DFT results

| Formula | Space group | System | Method | Remark | Result | observed |
|---|---|---|---|---|---|---|
| copper indium selenide (CuInSe2) | P-4m2 | +3% uniaxial deformation along [001] | PBE+D3(BJ) | without LO-TO splitting | highest zone-center phonon frequency 210 cm-1 | unstrained CuInSe2 (I-42d): highest zone-centre phonon 212 cm⁻¹ (unpolarised far-infrared reflectivity) |
| V3CN2 | R32 | lattice parameters set to Nb3CN2 values | DFT-PBE | - | calculated band gap 0.00 eV | - |
| MnHfO2Br2 | Cmm2 | - | vdW-DF-cx | doubtful | hole mass (harmonic mean over directions) 1.805 m_e | - |
| ordered W0.75Mo0.25SeTe | P3m1 | -1% (0001) biaxial strain | HSE06@PBE | - | calculated band gap 0.89 eV | - |
| Cr2CN | R-3m | antiferromagnetic order between adjacent (11-20) planes | DFT (LDA) | - | volume 8.1 Å³/atom | - |
| Mg6SeTe5 | Cm | - | DFT-PBEsol | - | mean electron effective mass 0.17 m_e | - |
| fcc Ir | - | - | DFT-PBE | - | volume 14.4 Å³/atom | volume 14.15 Å³/atom (diffraction) |
| Al4PAs3 | P3m1 | - | DFT (LDA) | - | mean electron effective mass 0.33 m_e | - |
| ordered Sn0.5Ge0.25Si0.25O2 | Cmm2 | - | rigid-ion Morse (force field) | without LO-TO splitting | highest zone-center phonon frequency 943 cm-1 | - |
| ordered Ge0.5Si0.5O2 | C2221 | - | revPBE+D3 | - | volume 13.3 Å³/atom | - |
| ordered Ga0.5Al0.5As0.5Sb0.5 | P3m1 | - | DFT-PBE | - | volume 26.6 Å³/atom | - |
| potassium zinc oxide (K2ZnO2) | Immm | - | DFT-PBEsol | doubtful | hole mass (harmonic mean over directions) 1.727 m_e | - |
| 2H-AlP | - | -1% (0001) biaxial strain | GFN1-xTB (tight binding) | - | energy relative to the unstrained cell 2.124 meV/atom; mean in-plane stress, positive in tension -1.622 GPa | - |
| HfSiO4 | F-43m | - | PW91 | - | calculated band gap 4.94 eV | HfSiO4 (amorphous): band gap 6.0 eV |
| normal spinel MnGa2O4 | - | -3% uniaxial deformation along [110] | DFT-PBEsol | - | largest spin moment on one atom 4.325 μB; energy relative to the unstrained cell 5.799 meV/atom; uniaxial stress, positive in tension -5.644 GPa | MnGa2O4 (spinel, Fd-3m): ordered moment 3.6 μB (for Mn, Mn2+ on tetrahedral A sites, neutron diffraction) |
| magnesium telluride (MgTe) | P63/mmc | pressure: 4 GPa | DFT (LDA) | - | lattice constant a 4.699 Å; lattice constant c 5.880 Å; density 4.487 g/cm³; mean distance to the nearest neighbour 2.713 Å; shortest distance from Mg to its first shell of neighbours 2.713 Å; longest distance from Mg to its first shell of neighbours 2.940 Å | MgTe (wurtzite, P63mc) at ambient pressure: density 3.86 g/cm³ (calculated (X-ray) density) |